| formula | space group | case | theory | remark | result | lab value |
|---|---|---|---|---|---|---|
| Ca₈AuBi₅ | I4̄ | neutral Ca-on-Bi antisite defect (site 2 of 2), supercell size: 28 atoms | r2SCAN meta-GGA | - | mean radial shift ⟨Δr⟩ of the defect's first neighbours (negative if inward) 0.259 Å; displacement d_max of the most displaced host atom 1.222 Å | - |
| CaZn₂GaAl | Imm2 | (100) surface, 6.1 Å slab | r2SCAN meta-GGA | - | work function φ 3.8 eV | - |
| Ta4MoSi3C8 | P3m1 | neutral Si vacancy (site 2 of 3), 48-atom cell | HSE12s | - | DOS within ~0.4 eV of E_F 0.296 states/eV per atom | - |
| Na₂TiO₃ | - | (001)-oriented slab, thickness ~8 Å, K replacing the outermost Na atoms | HSE06 hybrid DFT | - | ionisation energy 5.1 eV | - |
| FePt₂ | P6̄2m | (101̄0) surface, 19.1 Å slab | r2SCAN meta-GGA | - | computed VBM–CBM gap 0.0 eV | - |
| NbTe₃ | Cmcm | 2D sheet, 2-layer | DFT-LDA | - | computed VBM–CBM gap 0.0 eV | - |
| Cd₃HgSn₂Si₂P₈ | C2 | - | PET-MAD-S 1.6 (machine-learned potential) | - | ΔE_f -0.1 eV/atom | - |
| stannite Cu₂CdSnSe₄ | I4̄2m | substitutional Cr impurity at the Cu site, 1/10 substitution | DFT (PBEsol) | doubtful: the moment doesn't fit the electron count, so bands are partly filled on this k-mesh | cell spin magnetic moment 4.25 μB; highest spin magnetic moment among all atomic sites 3.515 μB | - |
| CaHCl2 | P1 | - | DFT (PBEsol) | - | lattice parameter a 10.75 Å; b-axis lattice constant 10.89 Å; c lattice constant 10.89 Å | - |
| FeCu₂Al₄ | R3̄m | (0001) surface, 6.6 Å slab | PBEsol+DMFT | - | long-time d-shell moment in the paramagnet (maximum over sites) 0.521 μB; maximum instantaneous local moment of a d shell 1.686 μB; mass enhancement factor 1.440 | - |
| Ta₂NbWSi₈ | P2/m | - | rMS-RPBEl | - | DOS within ~0.4 eV of E_F 0.259 states/eV per atom | - |
| Zr₄RuOs₃Fe₄Sn₄ | P4̄3m | - | DFT (PBEsol) | - | mean atomic volume 16 Å³/atom | - |
| double perovskite Sr2AlTaO6 | Fm-3m | Zn substituting for Ta, 1 in 4 | MACE-MPA-0 (machine-learned potential) | - | substitution energy 10.9 eV | - |
| Co3Ag2Cu3 | Cm | neutral Cu vacancy (next to 2 Ag, 6 Co and 4 Cu), 24-atom cell, from the pure elements | HSE06 hybrid DFT | doubtful: it includes the strain energy of another functional's geometry | formation energy 0.3 eV | - |
| antifluorite Mg₂Si | - | - | N12-SX | - | computed widest DOS gap near the Fermi level E_F 0.377 eV; computed gap between the highest occupied and lowest unoccupied levels 0.377 eV | band gap = 0.77 eV (antifluorite, 0 K, indirect) |
| SnC₂N₂S₂ | P1̄ | substitutional Cl impurity at the S site (site 1 of 2), 1/8 substitution | HSE06 hybrid DFT | doubtful | computed widest DOS gap near the Fermi level E_F 1.875 eV | undoped SnC2N2S2 (P-1): optical gap = 3.37 eV (powder, diffuse reflectance) |